DFT (r2SCAN) predicts that In2GaO4 (Fd-3m) has an E_f of -1.6 eV per atom.
hybrid DFT (HSE06) predicts that Au2SiS3 (Fmmm) has a calculated E_g of 2.1 eV.
DFT (r2SCAN) predicts that Li6TiW(O2)8 (C2/m) has a largest atomic magnetic moment of 0.43 μ_B, a magnetisation μ_0M of 0.09 T, an absolute spin polarisation at the Fermi level of 18 % and an energy of the lowest non-ferromagnetic order relative to the ferromagnetic state of 31 meV per magnetic atom.
r2SCAN+rVV10 gives WCoB (Pnma) a bulk modulus B_0 of 363 GPa.
DFT (r2SCAN) predicts that the (001) surface of MgHf4Nb6Sn4C8 (P2/m) has a work function φ of 4.2 eV.
r2SCAN+rVV10 predicts that AlWO3(OH)3(21-30) surface (P63) has a γ_surf of 0.9 J/m².
DFT (r2SCAN) gives Ti6TaRu7 (R-3) a modulus of rigidity of 120 GPa and a Young modulus of 308 GPa.
DFT (r2SCAN) predicts that Cd5ZnO6(131) surface (C2/m) has an ionisation energy of 5.0 eV.
r2SCAN+rVV10 predicts that the (100) surface of Li2Mo2O7 (Cmc21) has a semilocal ionization energy of 8.83 eV and a semilocal electron affinity χ = E_vac − E_C of 6.97 eV.
r2SCAN+U predicts that the (10-12) surface of MnAs2O6 (P-31m) has a γ_surf of 0.9 J/m².
DFT (r2SCAN) predicts that ScW2N4(501) surface (Pnnm) has a work function φ of 3.9 eV.
hybrid DFT (HSE06) predicts that Pb7Ti3O7I12 (P-3) has a calculated E_g of 3.1 eV.
DFT (LDA) gives Y23Ir20 (P-3m1) a bulk modulus B_0 of 128 GPa.
DFT (r2SCAN) predicts that Mo3GaSi5 (P3221) has a V/N of 14 Å³ per atom.
HSE06, as a correction to r2SCAN+rVV10 predicts that CuAlF6(110) surface (C2/m) has a HSE06 ionization potential of 12.06 eV.
DFT (r2SCAN) predicts that Hf3Sn2C2 (R-3m) has a D_calc of 10.33 g/cm3, a crystal binding energy relative to isolated atoms of 6.50 eV per atom and a DOS at the Fermi level of 0.651 per eV per atom.
DFT (LDA) predicts that KMnO4 (Pnma) (compare: mixture) has a volume V calculated within the local density approximation (LDA) of 13.98 Å³ per atom and a LDA-calculated formation enthalpy ΔH_f at 0 K of -1.739 eV per atom. When it is measured, the volume is 16.20 Å³/atom (diffraction) and the formation enthalpy is -813.4 kJ/mol (298 K).
DFT (r2SCAN) gives Mn2Co2NiRhSn2 (P-4m2) an E_f of -0.3 eV per atom.
DFT (r2SCAN) predicts that the (011) surface of Sr2Zn3O5 (Immm) (remark: may be polar) has a γ_surf of 1.5 J/m².
an estimate of Ce³⁺'s light (r2SCAN+U ΔSCF and a learned potential's force constants, scaled to measurement) gives rhombohedral YOF (R-3m) an estimated photon energy of 5d → 4f emission from trivalent cerium of 3.19 eV.
r2SCAN+rVV10 predicts that Ca3C16Cl2 (R-3m) has a V/N of 13 Å³ per atom.
DFT (r2SCAN) gives Nb3Rh4Sb4 (P-43m) a bulk modulus B_0 of 142 GPa.
DFT (r2SCAN) gives Cu2Au5 (C2/c) a D_calc of 16.50 g/cm3, a ΔE vs. competing phases of 29 meV/atom, a crystal binding energy relative to isolated atoms of 3.57 eV per atom and a DOS at the Fermi level of 0.29 per eV per atom.
hybrid DFT (HSE06) predicts that Sr2MoH6 (R-3m) has a calculated min. direct gap of 1.30 eV, a D_calc of 3.88 g/cm3 and a ΔE vs. competing phases of 10 meV/atom.
r2SCAN+rVV10 gives Ag7Te4 (P1) a D_calc of 8.21 g/cm3, a ΔE vs. competing phases of 21 meV/atom, a crystal binding energy relative to isolated atoms of 2.98 eV per atom and a DOS at the Fermi level of 0.39 per eV per atom.
DFT (r2SCAN) gives Ba3SrGe2 (P21/m) a modulus of rigidity of 14 GPa and a Young modulus of 36 GPa.
hybrid DFT (HSE06) gives Cu3WO6 (Pa-3) a V/N of 12 Å³ per atom. In the lab, it shows a volume of 11.75 Å³/atom (diffraction).
DFT (r2SCAN) predicts that the (100) surface of GeS2 (Ibam) has a γ_surf of 0.0 J/m².
r2SCAN+rVV10 predicts that Na2Hf6P3Te6 (P-31m) has a bulk modulus B_0 of 51 GPa.
DFT (r2SCAN) gives PaMnRu2 (R-3m) a magnetization M of 1.1 μB per atom.
r2SCAN+rVV10 gives BaRh2Sb2 (P4/nmm) a D_calc of 8.51 g/cm3, a ΔE vs. competing phases of 22 meV/atom, a crystal binding energy relative to isolated atoms of 4.68 eV per atom and a DOS at the Fermi level of 0.52 per eV per atom.
r2SCAN+U predicts that Ca3CrO5 (P4/nmm) has a bulk modulus B_0 of 107 GPa.